r²SCAN+rVV10 run on La2Zn5Sn (space group Cmcm) finished: volume = 21 Å³ per atom [measured: volume 21.76 Å³/atom (200 K, diffraction)]
r2SCAN run on N3Sc2Ti2 (space group C2/m), point defect V_N[0], N-rich chemical potentials finished: defect formation energy = 4.7 eV
r2SCAN run on As4NaPd6 (space group P-6m2), (10-10) facet finished: surface energy = 0.8 J/m²
the study of adsorption in HSE06 (starting from r²SCAN's structures) run on Al2Au2Nd (space group P4/nmm), (112) facet finished: adsorption energy of COOH by HSE06 = -1.68 eV, adsorption energy of COOH less that of HCOO by HSE06 = 1.407 eV, adsorption energy of HCOO by HSE06 = -3.09 eV
a fit to the RPA's screening (on r²SCAN's bands) run on Cd5S4Se (space group R3m) finished: inverse range of the screening = 1.21 Å⁻¹
a calculation of effective masses (r²SCAN on HSE06's structure, without spin-orbit coupling) run on CaGa4O7 (space group C2/c) finished: distance from the electrons' edge to the other spin's = 0.00 eV, electrons' distance to the next band at their edge = 2.96 eV, holes' least distance to the next band, among the states near their edge = 0.24 eV, hole mass in the lightest direction = 0.98 mₑ, distance from the holes' edge to the other spin's = 0.00 eV, holes' distance to the next band at their edge = 0.32 eV
r²SCAN0 run on lithium bismuthate (LiBiO3) (space group Pccn) finished: calculated band gap = 2.9 eV [measured: band gap 1.63 eV]
r2SCAN run on La3RuSn (space group Pm) finished: energy of formation = -0.6 eV per atom
r2SCAN run on La27Pt17Cu (space group P1) finished: energy of formation = -1.0 eV per atom
HSE06+D3 run on K2P3 (space group Fmmm) finished: calculated least direct gap = 1.27 eV, density = 2.14 g/cm³, energy above competing phases = 0 meV/atom
HSE06 run on low-temperature monoclinic barium bismuthate (space group P21/c) finished: calculated least direct gap = 1.79 eV
the study of a defect (r²SCAN+rVV10, against HSE06's band edges) run on TbSb3Se6 (space group P21/m), interstitial H finished: formation energy of interstitial H⁺ at the valence-band top = 0.83 eV, defect's formation energy in mid-gap, under the growth that favours it = 1.34 eV
HSE06 run on AlGeTe3 (space group P-31m) finished: calculated least direct gap = 1.81 eV, calculated band gap with spin-orbit coupling = 1.44 eV
HSE06+TS (on r²SCAN+rVV10's structures) run on niobium ditelluride (NbTe2) (space group R3m), scheme: MBD-FI, parts: layers finished: exfoliation energy in HSE06+TS = 30.0 meV/Å²
r2SCAN run on Ba7O88PbTa32 (space group P312) finished: net moment = 0.0 μB per atom
HSEsol run on Ag4Al8Cu4STe15 (space group P1) finished: volume = 28 Å³ per atom
r2SCAN run on Mn4N3 (space group P4/mmm), (111) facet finished: surface energy = 1.3 J/m²
r²SCAN+U run on B2FeInO6 (space group R-3) finished: density = 4.91 g/cm³, energy above competing phases = 3 meV/atom
r2SCAN run on FeNi (space group Fd-3m) finished: volume = 11 Å³ per atom [measured: FeNi (P4/mmm): volume 11.49 Å³/atom (diffraction)]
r2SCAN run on Au2BaGa2 (space group Pnma) finished: calculated band gap = 0.0 eV
r2SCAN run on Al8Fe4Y (space group I4/mmm), (100) facet (remark: on the Al side of (100), nearest to Al and Fe) finished: energy of H2O's fragments side by side in r2SCAN = -1.23 eV
r2SCAN run on Al3NiTi2 (space group P4/mmm), (001) facet, treated as non-magnetic finished: surface energy = 2.4 J/m²
RPBE run on tricopper arsenide (Cu3As) (space group Pm-3m), (111) facet finished: adsorption energy of H by RPBE = -0.24 eV, adsorption energy of O by RPBE = 0.60 eV, adsorption energy of H less that of O by RPBE = -0.84 eV
r²SCAN+rVV10 run on Cd7Sb32Sn16Zn8Zr (space group P-4) finished: density = 5.69 g/cm³, energy above competing phases = 46 meV/atom, cohesive energy = 2.76 eV/atom, states at Fermi level = 0.03 per eV per atom